- monoclinic ScInAl2N4 in Pm, No. 6, +1.2% uniaxial strain along [010]: PBE longest N–neighbour distance in the first coordination sphere 2.199 Å, mean ε_trans -0.347 %
- rhombohedral HfSiC2 in R3m, No. 160: HSE06 computed direct band gap 2.072 eV
- In2PBr, two-dimensional (2D) nanosheet: PBEsol VBM depth below vacuum 5.51 eV
- rhombohedral MoAsBr in R3m, No. 160: PBE mh* (harmonic average over directions) 1.143 m_0
- tetragonal PrBiS2Cl2 in P4mm, No. 99: PBEsol+D3 highest spin magnetic moment among all atomic sites 2.192 Bohr magnetons
- orthorhombic ZrFeH2 in Cmmm, No. 65: PET-OMat-S (machine-learned potential) mean atomic volume 9.0 Å3/atom
- Be3CuO4 in Amm2: PBEsol total magnetic moment per atom 0.12 μB per atom
- trigonal ordered Mg0.5Cd0.5Se in P3m1, No. 156: HSE06@PBE computed direct band gap 2.097 eV
- Rb2MnSe2 in Ibam: SevenNet-l3i5 (machine-learned potential) mean atomic volume 34.6 Å3/atom [measured: volume 33.13 Å³/atom (diffraction)]
- trigonal Pb3C2Ge in P3m1, No. 156, at 3 GPa: PBEsol lattice parameter a 3.636 Å, c-axis length 21.94 Å, density 9.492 g/cm^3, mean NN distance 2.399 Å, shortest Pb–X distance (X in the first shell) 2.242 Å, longest Pb–neighbour distance in the first coordination sphere 2.973 Å
- orthorhombic TiSO5 in Pnma, No. 62, +1.5% shear strain between [100] and [001]: r²SCAN+D3(BJ) (remark: doubtful) mh* (harmonic average over directions) 1.618 m_0
- beta-Ge3N4, -2.4% biaxial strain in the (0001) plane: PBEsol (remark: without LO-TO splitting) ω_max(Γ) 929 cm-1 [measured: unstrained Ge3N4 (Fd-3m): highest zone-centre phonon 856 cm⁻¹ (powder, Raman spectroscopy)]
- orthorhombic Hf3SnO8 in C222, No. 21: AM05 computed direct band gap 4.199 eV
- Cs2SiF6 in Fm-3m, -2% uniaxial strain along [111]: r²SCAN+D3(BJ) static dielectric constant κ 4.6
- trigonal ordered W0.5Mo0.5N in P-3m1, No. 164, -1% uniaxial strain along [0001]: rSCAN computed energy band gap 0.00 eV
- tetragonal GeScSbSe4 in I-4m2, No. 119, +2.4% uniaxial strain along [001]: PBEsol lattice parameter a 5.545 Å, c-axis length 11.21 Å, density 5.351 g/cm^3, mean NN distance 2.735 Å, shortest Ge–X distance (X in the first shell) 2.773 Å, longest Ge–neighbour distance in the first coordination sphere 2.918 Å
- trigonal WVS2Se2 in P3m1, No. 156, +3% biaxial strain in the (0001) plane, other dimensions held: PBE+D3(BJ) mean NN distance 2.443 Å, shortest Se–X distance (X in the first shell) 2.513 Å, longest Se–neighbour distance in the first coordination sphere 2.552 Å
- hexagonal TiReTe4 in P-6m2, No. 187: optB88-vdW computed energy band gap 0.00 eV
- CrMoN2 in P63/mmc, +2.4% biaxial strain in the (0001) plane: PBE mean atomic volume 9.4 Å3/atom
- monoclinic CoCdSb2S2 in Pm, No. 6: SCAN computed energy band gap 0.00 eV
- rhombohedral BaSnS2 in R-3m, No. 166: r2SCAN (remark: doubtful) mh* (harmonic average over directions) 0.576 m_0
- hexagonal ordered Si0.5Ge0.5 in P63/mmc, No. 194: PBE density of states within about 0.2 eV of the Fermi energy 0.371 states/eV per atom, average Fermi velocity 11.17 10⁵ m/s, G_Hill 26.57 GPa, Young's modulus E in the Hill approximation 71.05 GPa, energy per atom referenced to the P3m1 structure 312.9 meV per atom, νH 0.337
- cubic ZrIr2 in Fd-3m, No. 227: SCAN computed energy band gap 0.00 eV [measured: band gap 0 eV (Laves, a metal, no gap)]
- tetragonal BaCaTi2O6 in P4/mmm, No. 123: PBEsol mean atomic volume 11.9 Å3/atom
- trigonal CaMg2Sb2 in P-3m1, No. 164: r2SCAN (remark: doubtful: it includes the strain energy of another functional's geometry) E_form -0.88 eV/atom
- hexagonal Co6TiSiGe5 in P6mm, No. 183: LDA density of states within about 0.4 eV of the Fermi energy 0.771 states/eV per atom, highest spin magnetic moment among all atomic sites 0.003 Bohr magnetons
- trigonal ordered Al0.5Ga0.5N in P3m1, No. 156, -2% biaxial strain in the (11-20) plane: PET-MAD-S 1.6 (machine-learned potential) mean atomic volume 10.6 Å3/atom
- rhombohedral AgCrTe2 in R3m, No. 160, +3% biaxial strain in the (0001) plane: SevenNet-l3i5 (machine-learned potential) (remark: without LO-TO splitting) ω_max(Γ) 185 cm-1
- tetragonal Sr2TiMnO6 in P4/mmm, No. 123, at 4 GPa: PBEsol (remark: not the ground state) ΔV/V -2.037 %
- AuCuSn2 in P-3m1, +1.6% biaxial strain in the (0001) plane: PBE mean atomic volume 21.9 Å3/atom
- tetragonal Ti2CuAl in P4/mmm, No. 123, +5.4% shear strain between [001] and [110]: SevenNet-0 (machine-learned potential) strain-induced change in total energy 6.824 meV per atom, shear stress τ 2.729 GPa
- vacancy-ordered double perovskite Rb2SnBr6 in Fm-3m, -2.25% biaxial strain in the (001) plane: GLLB-SC (remark: doubtful) mh* (harmonic average over directions) 1.173 m_0